We ran SevenNet-l3i5 (machine-learned potential) on AgSnF6 [P-1] (ε_biax = -3% in the (001) plane) (remark: doubtful: it relaxed to a cell whose proportions differ from the given one's by over 8%) and found that its average volume per atom is 15.8 Å³/atom. In the lab, unstrained AgSnF6 (P-1) shows a volume of 14.73 Å³/atom (diffraction). When GeSi7 [R3] is calculated with GFN1-xTB (tight binding), the average volume per atom is 20.5 Å³/atom.